DFT results

Compound	Space group	System	Functional	Remark	Result	measured
pyrite-type RuS2	Pa-3	on the r2SCAN structure	PBE0	-	computed band gap 2.4 eV	band gap 1.3 eV (pyrite, indirect, approximate, optical absorption)
siderite (ferrous carbonate)	-	-	PBE+D3	D3 may have made this false	computed least direct gap 0.33 eV	-
α-tungsten hexachloride	-	-	optB88-vdW	-	lattice constant a 6.075 Å; lattice constant c 16.681 Å	a = 6.088, c = 16.68 Å (α)
D022 Ni3V	-	-	r2SCAN0	-	magnetic moment 0.1 μB/atom	-
szomolnokite (FeSO4·H2O)	C2/c	-	MS2	-	volume 10 Å³/atom	volume 10.12 Å³/atom (diffraction)
NiAs-type PtSn	P63/mmc	-	PBE0	-	volume 20 Å³/atom	volume 19.91 Å³/atom (diffraction)
CsCl-type CoTi	-	-	AM05	-	bulk modulus 196 GPa	bulk modulus 154 GPa
skutterudite cobalt triarsenide	Im-3, #204	-	B3LYP	-	volume 18 Å³/atom	volume 17.20 Å³/atom (diffraction)
wurtzite copper(I) hydride	-	-	r2SCAN+D3	-	isotropic shear modulus 38.2 GPa; isotropic Young's modulus 104 GPa; isotropic Poisson's ratio 0.363; elastic constant C11 177 GPa; elastic constant C12 102 GPa; elastic constant C13 101 GPa	-
orpiment (diarsenic trisulfide)	P21/c, #14	-	vdW-DF-cx	-	formation energy -0.2 eV/atom	formation enthalpy -92 kJ/mol (with the value derived for the crystal, at 298 K, by fluorine combustion calorimetry)
indium(III) antimonide-I	-	-	r2SCAN meta-GGA	-	isotropic shear modulus 22.5 GPa; isotropic Young's modulus 57.6 GPa; isotropic Poisson's ratio 0.279; elastic constant C11 63.5 GPa; elastic constant C12 33.5 GPa; elastic constant C13 33.5 GPa	shear modulus 23 GPa (isotropic average), Young's modulus 61.9 GPa (zincblende, isotropic polycrystal average), Poisson's ratio 0.27 (sphalerite), C11 67.2 GPa (ZnS type, single crystal, adiabatic), C12 36.65 GPa (zincblende, single crystal, 298 K)
2H-aluminum nitride	-	-	DFT-LDA	-	lattice constant a 3.089 Å; lattice constant c 4.943 Å	a = 3.112, c = 4.982 Å (wurtzite)